Compound, Symmetry, Case, Functional, Cell volume per atom [Å3/atom], experimental value
cubic tantalum carbide, -, -, GGA-PBEsol, 11.0, volume 11.04 Å³/atom (diffraction)
W3MoO12, Pmm2, -0.75% biaxial strain in the (100) plane, GGA-PBEsol, 13.8, -
GeC5, P3m1, "biaxial ε∥ = +2.4%, (0001) plane", LDA, 7.7, -
Pb2ZrTiO6, P4/mmm, -, GGA-PBE, 13.6, -
CdZnO2, P-4m2, uniaxial strain ∥ [100]: -1.5%, revPBE+D3, 14.6, -
AlIn2GaO6, R3, -, PBE+D3(BJ), 11.1, -
HfTa3C4, Pm-3m, "biaxial ε∥ = +1%, (111) plane", SevenNet-0 (machine-learned potential), 11.6, -
TaTi2CN2, P3m1, -, GGA-PBE, 10.5, -